[HSEsol] SrSc2HfO6 (space group P4/mmm): calculated minimum direct band gap = 2.950 eV
[PBE] Cs4InNbBr12 (space group R-3m), -0.8% uniaxial strain along [11-20]: average volume per atom = 40 Å³ per atom
[GW (G₀W₀@PBE)] α-gallium sesquioxide, +2% biaxial strain in the (0001) plane: calculated minimum direct band gap = 4.154 eV; vs experiment: unstrained Ga2O3 (corundum, R-3c): smallest direct gap 5.32 eV
[PBE] ordered Cd0.2Zn0.8S0.2Se0.8 (space group R3m), +0.75% uniaxial strain along [0001]: average strain perpendicular to the loading direction = -0.191 %
[PBE] Li2ZrTeO6 (space group R3): average volume per atom = 11 Å³ per atom; vs experiment: volume 10.70 Å³/atom (diffraction)
[PBE] MnFeNi2 (space group Pmmm), +1% biaxial strain in the (100) plane: average volume per atom = 12 Å³ per atom
[PBE0@PBE] InGa3P2As2 (space group Pmm2), -0.5% biaxial strain in the (001) plane: calculated minimum direct band gap = 2.128 eV
[SevenNet-l3i5 (machine-learned potential)] NbZr3O8 (space group Pmm2) (remark: without LO-TO splitting): ω_max(Γ) = 639 1/cm
[LDA] Mg3ZnO4 (space group Pm-3m): calculated band gap = 2.6 eV
[PBEsol] La2ScAlO6 (space group P-6m2): density ρ = 5.258 g/cm^3, mean distance to the closest neighbouring atom = 2.041 angstrom, unit-cell edge length a = 3.725 angstrom, cell parameter along the c axis = 11.71 angstrom, mean distance d_avg of the 6 nearest atoms from the La site = 2.389 angstrom
[GW (G₀W₀@PBE)] aluminum(III) oxide (space group R3m), +1.5% biaxial strain in the (0001) plane, other dimensions held: calculated minimum direct band gap = 6.300 eV; vs experiment: unstrained Al2O3 (α, R-3c): band gap 8.7 eV (single crystal)
[PET-OMat-S (machine-learned potential)] Au (space group I4/mmm): average volume per atom = 18 Å³ per atom; vs experiment: Au (Fm-3m): volume 16.96 Å³/atom (diffraction)
[PBE] ordered Hf0.2Zr0.8O2 (space group I4/m), +1.5% biaxial strain in the (100) plane, other dimensions held: frequency of the lowest Γ-point optical mode (negative values denote imaginary frequencies) = 60.87 1/cm
[PET-OMat-S+D3(BJ) (machine-learned potential)] scandium orthoaluminate (space group Cm), -1.5% biaxial strain in the (100) plane: E(ε) − E(0) = 3.425 meV per atom, average in-plane stress (σxx + σyy)/2 (tensile > 0) = -3.239 GPa
[PBEsol] Ta2NbWS8 (space group P2/m): average DOS within approximately ±0.4 eV of the Fermi level = 0.556 states/eV per atom
[PBEsol] Ga2AlN3 (space group P3m1), +1.6% uniaxial strain along [0001]: unit-cell edge length a = 3.144 angstrom, cell parameter along the c axis = 7.842 angstrom, density ρ = 5.157 g/cm^3, mean distance to the closest neighbouring atom = 1.926 angstrom, minimum first-shell distance around Ga = 1.941 angstrom, maximum first-shell Ga–neighbour separation r_max = 1.977 angstrom
[PBE] InGaAlAs3 (space group P3m1): calculated band gap = 0.2 eV
[PBEsol] BaPd2PAs (space group P4/mmm) (remark: doubtful): average DOS within approximately ±0.2 eV of the Fermi level = 0.429 states/eV per atom
[PBEsol] Al5BN6 (space group P3m1): average volume per atom = 10 Å³ per atom
[PBEsol] RbAgCuBr4 (space group P42/mmc), +2% biaxial strain in the (100) plane, other dimensions held: calculated band gap = 0.0 eV
[r2SCAN] Y4AsO4Cl (space group P2/m), +0.5% uniaxial strain along [010]: maximum first-shell Y–neighbour separation r_max = 2.355 angstrom, average strain perpendicular to the loading direction = -0.137 %
[SevenNet-0+D3(BJ) (machine-learned potential)] WSSe (space group P3m1), +1.6% biaxial strain in the (0001) plane: average volume per atom = 19 Å³ per atom
[AM05] sodium tetrahydroaluminate (space group P42/nmc): calculated minimum direct band gap = 4.197 eV
[PW91] rutile tin(IV) oxide (space group P42/mnm), +1.5% uniaxial strain along [100], other dimensions held: frequency of the lowest Γ-point optical mode (negative values denote imaginary frequencies) = 118.2 1/cm